First-principles data

Q: What does PET-OMAD-S (machine-learned potential) give for O8 Pb2 Si1 Sn1 [Immm, orthorhombic]?
A: The average volume per atom is 12.0 Å³/atom.

In the lab, unstrained N1 Ta1 (P6/mmm) shows a volume of 11.31 Å³/atom (diffraction).
Task: estimate the DFT-r2SCAN result for N1 Ta1 [I41md, tetragonal] (under biaxial strain of +0.8% in the (001) plane).
Answer: average volume per atom 11.0 Å³/atom